Simulation summary

Calculations on Pb2SSe (P3m1) with GLLB-SC yield a reciprocal of the direction-averaged inverse hole effective mass of 0.315 m_0.
Experiment gives unstrained LiCl (Fm-3m) a band gap of 9.4 eV. With GW (G0W0 from LDA), we obtain for rock-salt LiCl (Fm-3m) (+2% biaxial strain in the (001) plane) a theoretical band gap Eg of 9.00 eV.
In experiments on unstrained Sr2SnO4 (Cmce), the optical gap is 4.6 eV (roughly, at an unstated temperature, by optical absorption). With B3LYP, we obtain for K2NiF4-type Sr2SnO4 (I4/mmm) (+2% equibiaxial strain in (100), other strain components zero) a theoretical band gap Eg of 4.52 eV.
Calculations on intermetallic AgCuIn (P3m1) with DFT-PBE yield a ρ of 8.952 g/cm3, a mean NN distance of 2.743 Å, a unit cell dimension a of 4.536 Å, a c lattice constant of 2.980 Å and a mean Ag-site bond distance (CN = 11) of 2.957 Å.
With rev-vdW-DF2, we obtain for Ge4STe3 (Pm) (remark: doubtful: the gap is so narrow that the bands may be inverted) a reciprocal of the direction-averaged inverse hole effective mass of 0.107 m_0.
With DFT (LDA), we obtain for B4N3As (Imm2) an electronic density of states near the Fermi level (within about 0.2 eV) of 0.049 states/eV per atom.
Calculations on Ge5Si3 (P3m1) with DFT-PBE (remark: doubtful: it includes the strain energy of another functional's geometry) yield a ΔEf of 0.05 eV atom⁻¹.
With MACE-MPA-0 (machine-learned potential), we obtain for BaCaTi2O6 (barium calcium titanium oxide) (P4mm) a mean atomic volume of 12.9 Å3/atom.
Calculations on ScSnGeSbSe5 (P3m1) ((0001) in-plane biaxial strain of +2%) with DFT-r2SCAN yield a theoretical minimum direct energy gap of 0.764 eV.
Measurements on unstrained CrSi2 (P6422) find a highest zone-centre phonon of 456 cm⁻¹ (single crystal, 295 K, circularly polarised Raman). Calculations on C40 CrSi2 ((0001) in-plane biaxial strain of -1.5%) with DFT-PBEsol (remark: without LO-TO splitting) yield an ω_max(Γ) of 494 1/cm.
With PBE+SOC, we obtain for Ge5C3 (P3m1) an electronic density of states near the Fermi level (within about 0.2 eV) of 0.265 states/eV per atom.
Calculations on SrRu2As2 (I4/mmm) with DFT (LDA) yield a mean atomic volume of 18.7 Å3/atom.
Calculations on ScGaAl2N4 (P3m1) (+1.5% biaxial strain in the (0001) plane) with DFT-PBEsol yield an ε⊥ (normal to the (0001) plane) of -1.151 %.
Calculations on Na2GeO3 (Cmc2_1) with DFT-PBE yield a reciprocal of the direction-averaged inverse hole effective mass of 3.420 m_0.
Calculations on Ge3SiO8 (R-3) (+2.4% equibiaxial strain in (0001), other strain components zero) with HSE06@PBE yield a theoretical minimum direct energy gap of 2.636 eV.
Calculations on CuHP2O6 (R32) with DFT-PBEsol yield a mean atomic volume of 7.3 Å3/atom.
With DFT-PBEsol, we obtain for SrAuMnAs2 (I-4m2) a unit cell dimension a of 4.150 Å, a c lattice constant of 12.15 Å, a ρ of 7.766 g/cm3, a mean NN distance of 2.724 Å, a shortest bond length from Mn to its first coordination sphere of 2.581 Å and a distance from manganese to the furthest atom in its first coordination sphere of 2.581 Å.
With DFT-HSE06, we obtain for Zn2SSe (P3m1) (+1.6% equibiaxial strain in (0001), other strain components zero) a theoretical band gap Eg of 2.56 eV.
Calculations on Pb4CGe3 (Amm2) with DFT-PBEsol yield a mean atomic volume of 28.1 Å3/atom.
With DFT-HSE06, we obtain for a 2D form of H2MnO2 (+2% in-plane biaxial strain) an EA of 1.40 eV.
Calculations on Fe3Co3Pd2Ni4 (Cm) with EAM (force field) yield a mean atomic volume of 11.9 Å3/atom.
Calculations on intermetallic Fe2Co2Ni (R3m) ((0001) in-plane biaxial strain of -4.5%) with BLYP yield an electronic density of states near the Fermi level (within about 0.2 eV) of 1.170 states/eV per atom, an electron spin polarization in an energy window around EF of -20.23 % and a highest spin magnetic moment among all atomic sites of 2.017 μB.
Calculations on Ag2ZnO4 (silver zinc oxide) (I4_1/amd) with DFT-PBE yield a theoretical band gap Eg of 0.44 eV.
With CHGNet 0.3.0 (machine-learned potential), we obtain for Ti3CrCN3 (Cm) (-2% [001] uniaxial strain) an E_strain of 2.040 meV per atom and a σ (uniaxial, tension positive) of -3.433 GPa.
When Bi0.5Y0.5VO4 (alloy, I41/amd) is measured, the band gap is 2.7 eV (diffuse reflectance onset). Calculations on YBiV2O8 (yttrium bismuth vanadium oxide) (I-4m2) with DFT-PBEsol yield a theoretical minimum direct energy gap of 3.008 eV.
Experiment gives unstrained Zr3Sn (Pm-3n) a volume of 22.31 Å³/atom (diffraction). Calculations on intermetallic Zr3Sn (Fm-3m) (+1.5% [111] uniaxial strain) with SevenNet-0 (machine-learned potential) yield a mean atomic volume of 22.5 Å3/atom.
With DFT-PBEsol, we obtain for Sr3Sn2O7 (strontium tin oxide) (I4/mmm) an electron effective mass m* of 0.32 m_0.
With DFT-r2SCAN, we obtain for MnFePd6 (Fm-3m) (+1.5% biaxial strain in the (001) plane) a magnetic moment per atom of 1.17 μ_B/atom.
Calculations on LuScTa2O8 (lutetium scandium tantalum oxide) (P2) with MACE-MPA-0+D3(BJ) (machine-learned potential) yield a bulk modulus B of 154 GPa.
With MACE-MPA-0 (machine-learned potential), we obtain for Sn3Ge3As8 (R-3m) an elastic modulus C44 of 9.66 GPa, a Hill-averaged Poisson ratio of 0.407, a vL (polycrystal) of 3.498 km/s, a vt (polycrystal) of 1.385 km/s and an elastic Debye temperature θD of 159.0 K.
With HSE06@PBE, we obtain for Si7Ge (P-43m) (-1.2% biaxial strain in the (001) plane) a theoretical minimum direct energy gap of 0.861 eV.
In the lab, ZnTe (P63mc) shows a volume of 27.59 Å³/atom (diffraction). Calculations on hexagonal ZnTe (P6_3mc) with PW91 yield a mean atomic volume of 29.2 Å3/atom.